Calculated properties

Task: estimate the PBEsol result for a (010) slab of Ag2SiSe3 (space group P2_1/c, #14) (3.4 Å slab).
Answer: calculated smallest direct gap 1.657 eV

Q: What does MACE-MPA-0+D3(BJ) (machine-learned potential) give for ordered InSe0.75S0.25 (space group Pm, #6)?
A: The bulk modulus is 30 GPa.

Task: estimate the HSE06 result for a (010) slab of Fr2Zn2Te3 (space group C2/m, #12) (6.7 Å slab) (remark: doubtful: the cell's symmetry or starting geometry may have kept it from a lower structure).
Answer: calculated smallest direct gap 2.174 eV

Experimentally, MoSe1.5Te0.5 (alloy, P63/mmc) has an optical gap of 1.42 eV (1 layer, photoluminescence peak).
Q: What does r2SCAN give for a freestanding sheet of ordered MoSe1.5Te0.5 (space group C2/m, #12) (layer number N = 1)?
A: The calculated smallest direct gap is 1.542 eV.

Task: estimate the HSE06 result for a (100) slab of Ru5Pt4 (space group I4/mmm, #139) (8.1 Å slab) (remark: doubtful: it includes the strain energy of another functional's geometry).
Answer: surface energy 2.9 J/m²

Q: What does TASK give for Mg3CdSn2O8 (space group Pm, #6)?
A: The mean electron effective mass is 0.36 electron masses.

Task: estimate the HSE06+D3(BJ) result for Sb substituting for Hf (4-fold site) in HfZrS3Te (space group P2/m) (1 in 4).
Answer: calculated gap between filled and empty levels 0.000 eV

Q: What does PBEsol give for the (100) surface of LiBaBi (space group P4/nmm) (12.4 Å film)?
A: The mean distance to the nearest neighbour is 3.002 Å, the distance between the film's outermost nuclei is 12.11 Å and the shortest distance between two atoms is 2.708 Å.

Q: What does LDA give for a (10-10) slab of CaLa2Te3 (space group P-3m1, #164) (11.7 Å slab)?
A: The work function is 3.5 eV.

Task: estimate the HSE06+D3(BJ) result for a neutral Bi vacancy in Po2Bi2Se (space group R-3m) (35-atom cell).
Answer: calculated widest gap near the Fermi level 0.347 eV and largest spin moment on one atom 0.434 μB

Task: estimate the SG4 result for a (101)-oriented slab of Nb2Co (thickness of about 10 Å, with substitution of the outermost Co by Fe).
Answer: density of states within about 0.2 eV of the Fermi level 1.209 states/eV per atom

Task: estimate the MS0 result for aluminum incorporated on the germanium sublattice (site 2 of 3) in Sr2Pd3InGe4 (space group C222, #21) (1/12 substitution) (remark: doubtful: it includes the strain energy of another functional's geometry).
Answer: substitution energy -0.3 eV

Q: What does HSE06 give for the (110) surface of SrV2O6 (space group C2/m) (10.0 Å film) (remark: doubtful: the cells may differ in a second way, such as a distortion that only some of them made, so their differences needn't come from the stated change)?
A: The calculated smallest direct gap is 4.167 eV.

Q: What does r2SCAN give for copper incorporated on the nickel sublattice in Hf4NiSi (space group P4/mcc, #124) (1/4 substitution)?
A: The substitution energy is 0.7 eV.

Task: estimate the r2SCAN-L result for neutral antisite zinc on the lanthanum sublattice in La2RuZn3 (space group R-3m, #166) (pure-element reservoirs, 24-atom supercell) (remark: doubtful: it includes the strain energy of another functional's geometry).
Answer: formation energy 0.5 eV

Task: estimate the r2SCAN+SOC result for a (100) slab of BaTeSe (space group Imm2, #44) (8.7 Å slab) (remark: doubtful: it includes the strain energy of another functional's geometry).
Answer: surface energy 0.5 J/m²

Task: estimate the HSE06 result for neutral antisite titanium on the copper sublattice in Ti3Ru2Cu (space group P4/mmm, #123) (24-site supercell).
Answer: density of states within about 0.4 eV of the Fermi level 0.618 states/eV per atom

Experimentally, Si0.5Ge0.5 (alloy, amorphous) has an optical gap of 1.45 eV (film, hydrogenated a-Si,Ge:H, about 50 at.% Ge, glow discharge, Tauc plot).
Q: What does GLLB-SC give for a (010) slab of ordered Si0.5Ge0.5 (space group Cm, #8) (5.9 Å thick hydrogen-passivated film)?
A: The calculated band gap is 2.2 eV.

As measured, YTaO4 (phase not stated) has an optical gap of 5.1 eV (undoped, absorption and luminescence spectra).
Task: estimate the r2SCAN result for neutral antisite yttrium on the tantalum sublattice in YTaO4 (space group Pmn2_1, #31) (24-site supercell).
Answer: calculated widest gap near the Fermi level 2.816 eV and calculated gap between filled and empty levels 0.259 eV

Q: What does r2SCAN give for a (110) slab of CsNa2Bi (space group Fm-3m, #225) (8.6 Å slab)?
A: The surface energy is 0.3 J/m².

Q: What does HSE06+D3(BJ) give for P substituting for O in H4CdCN2OCl2 (space group P-1) (1 in 4) (remark: doubtful)?
A: The calculated widest gap near the Fermi level is 2.206 eV.

Q: What does BLYP give for Sr6AlGaO2 (space group Fm-3m, #225) (remark: doubtful: the cell and its end members may not have kept one structure)?
A: The energy of mixing from Sr3GaO and Sr3AlO in the Pm-3m structure is 0.001 meV/atom.

Q: What does HISS give for a (11-20) slab of NiCu2Al (space group R3m, #160) (5.2 Å slab) (remark: doubtful: it includes the strain energy of another functional's geometry)?
A: The surface energy is 1.6 J/m².

Task: estimate the MACE-MPA-0 (machine-learned potential) result for a neutral Ga interstitial in In4Ga4P3As5 (space group P3m1) (48-atom cell, from the pure elements).
Answer: formation energy 1.5 eV